Computed values

SeO2 in Cc; r²SCAN+D3(BJ); volume 15.6 Å³/atom; vs lab value: SeO2 (P42/mbc): volume = 14.65 Å³/atom (173 K, diffraction)
AgRbSiCl6 in #149, 2 GPa; SevenNet-l3i5 (machine-learned potential); volume 27.1 Å³/atom